Simulation summary

formula	symmetry	case	functional	remark	result	experimental value
Ge2SbGaTe5	P3m1	(0001) biaxial strain, ε = +2.4%	rev-vdW-DF2	-	strain normal to the (0001) plane -2.939 %	-
TaSi3C4	P3m1	-	DFT-PBEsol	-	density 5.761 g/cm³; mean distance to the nearest neighbour 1.916 Å; lattice constant a 3.145 Å; lattice constant c 10.54 Å; mean distance from the Ta site to its 4 nearest neighbours 2.061 Å	-
Y2GaN3	I4/mmm	-	PET-OMat-S (machine-learned potential)	-	bulk modulus 143 GPa	-
GeS	R3m	-1% uniaxial strain along [0001]	DFT-PBE	-	energy relative to the unstrained cell 0.174 meV/atom; uniaxial stress, positive in tension -0.192 GPa	-
Pb2SnTiO6	P4mm	uniaxial [100] strain of -3%	DFT-PBEsol	-	theoretical band gap 2.1 eV	-
Ba2LaNbO6	C2/m	-	DFT-PBEsol	-	mean electron effective mass 0.77 m_e	-
Ge2Sn	Imm2	-	GFN1-xTB (tight binding)	-	volume 27 Å³/atom	-
TaW2	Fmmm	-	MACE-MPA-0 (machine-learned potential)	-	volume 17 Å³/atom	-
TaSbO5	Pm	-	AM05	-	hole mass (harmonic mean over directions) 1.998 m_e	-
Mn2VP2O9	I4cm	-	PBE+U	-	formation energy -2.6 eV/atom	-
RbAu5	P6/mmm	lattice parameters set to KAu5 values	DFT-PBEsol	-	density of states within about 0.2 eV of the Fermi level 0.209 states/eV per atom	-
CaSnO2	Pmma	-	HSE06@PBE	-	theoretical band gap 1.4 eV	-
Hg	I4/mmm	-	MACE-MPA-0 (machine-learned potential)	doubtful: it relaxed to a cell whose proportions differ from the given one's by over 8%	energy relative to the P6/mmm structure -3.82 meV/atom	-
Cu4ClI3	Cm	under 2 GPa	GFN1-xTB (tight binding)	-	hole mass (harmonic mean over directions) 1.044 m_e	-
Ag2Se	Cmce	-	DFT (LDA)	-	density of states within about 0.4 eV of the Fermi level 0.114 states/eV per atom; shear modulus (Hill average) 12.26 GPa; Young's modulus (Hill average) 35.05 GPa; energy relative to the Cmcm structure -4.59 meV/atom; Poisson's ratio (Hill average) 0.429; longitudinal speed of sound in a polycrystal 3.377 km/s	-
GaAlSb2	P3m1	-	WC	-	shear modulus (Hill average) 29.17 GPa; Young's modulus (Hill average) 73.90 GPa; elastic constant C11 95.58 GPa; elastic constant C12 35.38 GPa; elastic constant C13 25.41 GPa; elastic constant C33 111.4 GPa	-
Sc2PbSnO6	Pmm2	-	SevenNet-l3i5 (machine-learned potential)	-	formation energy -2.0 eV/atom	-
PbTiO2S	P4mm	-	WC	-	theoretical band gap 0.9 eV	-
1T-NbTe2	P-3m1	+2.25% shear, axes [1-100] and [0001]	PBE+D3(BJ)	-	theoretical band gap 0.0 eV	unstrained NbTe2 (C2/m): band gap = 0 eV (a metal, no gap)
Al3PAsSb	P3m1	-	WC	doubtful	mean electron effective mass 0.34 m_e	-
MgZnGe2O6	R3	under 6 GPa	DFT-PBE	-	theoretical smallest direct gap 3.475 eV	-
Hg4SeTe3	P-43m	uniaxial [111] strain of -2.4%	Stillinger-Weber (force field)	-	energy relative to the unstrained cell 2.838 meV/atom; uniaxial stress, positive in tension -1.138 GPa	-
Al2AsSb	P-4m2	lattice parameters set to Al2PSb values	DFT-PBEsol	-	lowest optical phonon at the zone centre (negative if imaginary) 62.67 cm⁻¹	-
Ge2Sc2Te5	P-3m1	(0001) biaxial strain, ε = -2.4%	DFT-PBE	-	theoretical band gap 0.5 eV	-